{"formula": "Ca2PtAu", "sg": "Amm2, orthorhombic", "case": "uniaxial strain ∥ [100]: -1.2%", "xc": "PBEsol", "volume [Å³ per atom]": 23.2}
{"formula": "α-tungsten monoboride", "sg": "I41/amd, tetragonal", "case": "P = 10 GPa", "xc": "r²SCAN", "volume [Å³ per atom]": 10.1, "measured": "WB (I41/amd) at ambient pressure: volume = 10.27 Å³/atom (diffraction)"}
{"formula": "ScPt5P", "sg": "P4/mmm, tetragonal", "xc": "LDA", "average DOS within approximately ±0.2 eV of the Fermi level [states/eV per atom]": 0.218}
{"formula": "FeZn13", "sg": "C2/m, monoclinic", "case": "under biaxial strain of +1.2% in the (001) plane", "xc": "r²SCAN+rVV10", "average DOS within approximately ±0.4 eV of the Fermi level [states/eV per atom]": 0.270}
{"formula": "TlNiAlF6", "sg": "P312", "xc": "RS-DDH", "remark": "doubtful: the k-points may have missed a band edge, or a crossing of bands", "calculated E_gap [eV]": 8.31}
{"formula": "CrW2CN2", "sg": "I4/mmm", "xc": "PET-OMat-S (machine-learned potential)", "elastic constant C44 [GPa]": 89.64, "VRH Poisson's ratio": 0.300, "polycrystalline P-wave velocity [km/s]": 6.337, "speed of sound (shear waves, polycrystal) [km/s]": 3.386, "θD^el [K]": 525.0}
{"formula": "Ti3Se2Te4", "sg": "P-6m2, hexagonal", "xc": "rVV10", "average DOS within approximately ±0.2 eV of the Fermi level [states/eV per atom]": 0.618}
{"formula": "ZnAl2B6", "sg": "P63/mmc, hexagonal", "xc": "HSE12s", "remark": "doubtful: it includes the strain energy of another functional's geometry", "relative energy vs. the P6/mmm ordering with 50% heteroatomic pairs [meV atom⁻¹]": 5.762}